With PBEsol on HSE06 bands+SOC, we obtain for YScAl2N4 in R3m (ε_biax = -0.8% in the (10-10) plane) a μn (directional avg., T = 300 K) of 357.5 cm² V⁻¹ s⁻¹, an average electron mobility in the strained plane at 300 K of 355.4 cm² V⁻¹ s⁻¹, a 300 K electron mobility, perpendicular to the plane of strain of 361.8 cm² V⁻¹ s⁻¹, an orientation-averaged mobility of holes at 300 K of 312.9 cm² V⁻¹ s⁻¹, a mean μp within the strained plane at T = 300 K of 369.7 cm² V⁻¹ s⁻¹ and a component of the hole mobility tensor normal to the strained plane at 300 K of 199.1 cm² V⁻¹ s⁻¹.
With PET-OMat-S (machine-learned potential), we obtain for Sc8In in I4/mmm a volume of 24.2 Å3/atom.
Calculations on CsScS2 in P6_3/mmc with PET-MAD-S 1.6 (machine-learned potential) (remark: without LO-TO splitting) yield a highest optical phonon frequency at Γ of 363 cm^-1.
Calculations on Ba2OsH6 in Fm-3m with PET-OMat-S+D3(BJ) (machine-learned potential) yield a formation energy from the elements of -0.57 eV per atom.
With r2SCAN, we obtain for rock salt MgSe in Fm-3m (at 6 GPa) an average lattice thermal conductivity at 300 K of 20.83 W m-1 K-1 and an average lattice thermal conductivity of the isotopically pure crystal at 300 K of 21.91 W m-1 K-1.
With PBEsol, we obtain for Ta2CN in P-3m1 a ρab (phonon-limited, 300 K) of 29.95 uOhm cm, a 300 K lattice-scattering resistivity along c of 48.66 uOhm cm, a λe-ph of 0.625 and an electron MFP at 300 K of 3.590 nm.
Calculations on Sr3YSi4 in Cm with PET-OMAD-S (machine-learned potential) yield a transverse acoustic velocity vT in polycrystalline form of 2.754 km/s and a ΘD (elastic) of 311.8 K.
Experiment gives BaTiO3 (Amm2) a refractive index of 2.395 (orthorhombic, at 589 nm, least principal value). Experiment gives BaTiO3 (tetragonal perovskite, P4mm) an electronic permittivity of 5.3 (single crystal, ellipsometry). Calculations on BaTiO3 in Amm2 with PBEsol yield a min. optical phonon freq. at Γ (imag. as negative) of -72.82 cm^-1, an orientationally averaged electronic relative permittivity εr,∞ of 6.054 and a direction-averaged n(0) of 2.461.